DFT results

Compound, Symmetry, System, Theory, Remark, Result, experimental value
monoclinic MoV2Te6, "C2/m, No. 12", -, DFT-HSE06, doubtful, mean density of states in a window of roughly ±0.2 eV centred on E_F 0.217 states/eV per atom, -
orthorhombic ordered Ge0.5Si3.5C, "Imm2, No. 44", pressurized to 1.5 GPa, DFT-r2SCAN, -, mean density of states in a window of roughly ±0.2 eV centred on E_F 0.054 states/eV per atom, -
tetragonal Co4TiGe3, "I4/mmm, No. 139", -, optB86b-vdW+SOC, -, mean density of states in a window of roughly ±0.2 eV centred on E_F 0.924 states/eV per atom; maximum spin magnetic moment on a single atom 0.650 μB; magnitude of the largest atomic orbital magnetic moment 0.032 μB, -
tetragonal MnMoCaP2, "I-4m2, No. 119", -, DFT-r2SCAN, doubtful: it relaxed to a cell whose proportions differ from the given one's by over 8%, mean density of states in a window of roughly ±0.2 eV centred on E_F 0.491 states/eV per atom; spin polarisation near the Fermi level -10.31 %; maximum spin magnetic moment on a single atom 3.264 μB, -
δ′-NbN, P63/mmc, +3% uniaxial strain along [11-20], DFT-PBEsol, -, mean density of states in a window of roughly ±0.2 eV centred on E_F 0.220 states/eV per atom; ⟨v_F⟩ 4.744 10⁵ m/s; energy difference ΔE with respect to the unstrained lattice 14.43 meV per atom; tension-positive uniaxial stress 14.47 GPa, -
C54 TiGe2, -, +3% axial strain along [100] at fixed cross-section, DFT (LDA), -, mean density of states in a window of roughly ±0.2 eV centred on E_F 0.376 states/eV per atom, -
hexagonal ZnSn2N, "P6_3/mmc, No. 194", -, DFT (LDA), doubtful, mean density of states in a window of roughly ±0.2 eV centred on E_F 0.381 states/eV per atom, -
Fe3Ge, Fm-3m, -1% biaxial strain in the (110) plane, DFT-r2SCAN, -, mean density of states in a window of roughly ±0.2 eV centred on E_F 0.664 states/eV per atom; ⟨v_F⟩ 4.218 10⁵ m/s; spin polarisation near the Fermi level -38.04 %; maximum spin magnetic moment on a single atom 2.609 μB, "unstrained Fe3Ge (Pm-3m): ordered moment = 2.2 μB (for Fe, magnetization and Mossbauer spectroscopy)"